DFT results

ReP₃ in Pnma
functional: PBE
calculated smallest direct gap: 0.237 eV

AlBN₂ in R3m
functional: HSE06@PBE
calculated smallest direct gap: 5.446 eV

TiO₂-II, (100) surface plane, d_slab = 11.3 Å
functional: PBE0
calculated smallest direct gap: 4.843 eV
experiment: bulk TiO2 (anatase, I41/amd): smallest direct gap 3.5 eV

polar orthorhombic HfO₂ in Pca2₁
functional: HSE06@PBE
calculated smallest direct gap: 6.562 eV
experiment: HfO2 (monoclinic, P21/c): smallest direct gap 5.61 eV (powder, 300 K, diffuse reflectance)

HfPt2Se6 in C2/m, sheet, 2 layers
functional: PBE
calculated smallest direct gap: 0.845 eV

NaYF₄ in R-3m
functional: HSEsol
calculated smallest direct gap: 9.144 eV

ordered Mg₀.₅Zn₀.₅O in P3m1
functional: HSE06
calculated smallest direct gap: 3.517 eV
experiment: Mg0.5Zn0.5O (alloy, P63mc): band gap 4.5 eV (film)

GaAlO₃ in R-3
functional: BLYP
calculated smallest direct gap: 4.310 eV
experiment: GaAlO3 (alloy, R-3c): band gap 6.45 eV (film, XPS energy-loss onset)

YBiTe₃ in R3m, two-dimensional (2D) nanosheet, 1-layer
functional: HSE06@PBE
calculated smallest direct gap: 1.843 eV

NaLaO₂ in R-3m, (11-20) surface plane, d_slab = 7.2 Å
functional: LDA
calculated smallest direct gap: 2.521 eV

cubic SrF₂ in Fm-3m
functional: PBEsol
calculated smallest direct gap: 6.727 eV

ordered Hf₀.₅Zr₀.₅S₂ in C2/m
functional: rev-vdW-DF2
calculated smallest direct gap: 0.723 eV

Cu₂InAlO₄ in R-3m, (11-20) surface plane, d_slab = 7.7 Å
functional: PBE
calculated smallest direct gap: 0.204 eV

ordered Si₁.₅Ge₀.₅C in C222₁, (110) surface plane, d_slab = 9.1 Å
functional: HSE03
calculated smallest direct gap: 1.142 eV

tetragonal YOF, (100) surface plane, d_slab = 7.6 Å
functional: PBEsol
calculated smallest direct gap: 4.490 eV
experiment: bulk YOF (R-3m): band gap 7.2 eV (powder)

CoAs₂ in P2₁/c, (010) surface plane, d_slab = 11.6 Å
functional: PBEsol
remark: doubtful: the gap is so narrow that the bands may be crossed or inverted
calculated smallest direct gap: 0.251 eV
experiment: bulk CoAs2 (P21/c): band gap 0.35 eV (thermal gap, approximate)